| formula | symmetry | case | experiment | method | remark | result |
|---|---|---|---|---|---|---|
| Tl2MgSrCl6 | R-3, no. 148 | - | - | GAM | - | volume 30.1 Å³ per atom |
| 2H-WTe2 | P63/mmc | +2.4% biaxial strain in the (0001) plane | WTe2 (1T', 6-layer polytype): band gap = 0.06 eV (quantum spin Hall monolayer on bilayer graphene/6H-SiC, scanning tunneling spectroscopy) | GW (G0W0@HSE06) | - | calculated band gap 0.97 eV |
| ordered Ga0.25Al0.75N | Amm2, no. 38 | -1.5% isotropic strain within the (001) plane | Ga0.25Al0.75N (alloy, wurtzite, P63mc): band gap = 5.25 eV (film, 300 K, deep-UV photoluminescence) | GLLB-SC | - | calculated band gap 5.35 eV |
| GaAlN2 | P3m1 | at 12 GPa | - | DFT-PBEsol | without LO-TO splitting | highest Γ-point phonon frequency 750 1/cm |
| Mg2SiO4 | Cmc2_1, no. 36 | -1.2% isotropic strain within the (001) plane | unstrained Mg2SiO4 (Pnma): volume = 10.31 Å³/atom (77 K, diffraction) | DFT-PBEsol | - | volume 8.6 Å³ per atom |
| ZrHfCa2O6 | C2/m, no. 12 | - | - | DFT-PBEsol | - | static ε_r 25.3 |
| CaHfN2 | R-3m | - | - | DFT (r2SCAN) | - | volume 13.0 Å³ per atom |
| ordered Hf0.25Zr0.75O2 | Pm, no. 6 | - | - | hybrid DFT (HSE06) | - | calculated band gap 4.55 eV |